GFN1-xTB (tight binding) predicts that the niobium tungsten sulfide NbW3S8 (space group No. 25) (+1.2% uniaxial strain along [001]) has a volume per atom of 17 Å3/atom.
GFN1-xTB (tight binding) predicts that the lead tin selenide Pb3SnSe4 (space group No. 123) (+1.6% uniaxial strain along [110]) has a volume per atom of 25 Å3/atom.
DFT (PBE) gives SrMg2CdH8 (space group P-3m1) (remark: doubtful) a volume per atom of 12 Å3/atom.
SevenNet-0 (machine-learned potential) predicts that the lithium niobium osmium oxide Li2NbOsO6 (space group No. 146) (-2.4% biaxial strain in the (0001) plane) has a volume per atom of 10 Å3/atom.
DFT (PBEsol) gives intermetallic AlNbRu6 (space group No. 123) a volume per atom of 14 Å3/atom.
RPBE predicts that the niobium titanium tungsten nitride NbTi2W3N6 (space group No. 156) has a volume per atom of 10 Å3/atom.
PET-OMat-S (machine-learned potential) gives AgInAsCl (space group No. 24) (-2% biaxial strain in the (001) plane) a volume per atom of 29 Å3/atom.
PET-OMAD-S (machine-learned potential) predicts that ordered Ga0.2In0.8As (space group No. 8) has a volume per atom of 27 Å3/atom.
DFT (PBEsol) gives beta-MoGe2 (space group No. 139) (-0.5% biaxial strain in the (001) plane) a volume per atom of 15 Å3/atom. Measurements on unstrained MoGe2 (Pnma) find a volume of 15.65 Å³/atom (diffraction).
optB88-vdW predicts that the strontium aluminum niobium oxide Sr2AlNbO6 (space group No. 123) (-0.8% biaxial strain in the (001) plane) has a volume per atom of 12 Å3/atom.
DFT (PBEsol) gives Cs2Ni3P2I2 (space group No. 42) (-1% biaxial strain in the (100) plane) a volume per atom of 28 Å3/atom.
PET-MAD-S 1.6+D3(BJ) (machine-learned potential) predicts that rock-salt CsI (+2% biaxial strain in the (111) plane) has a volume per atom of 57 Å3/atom. In the lab, unstrained CsI (Pm-3m) shows a volume of 47.62 Å³/atom (diffraction).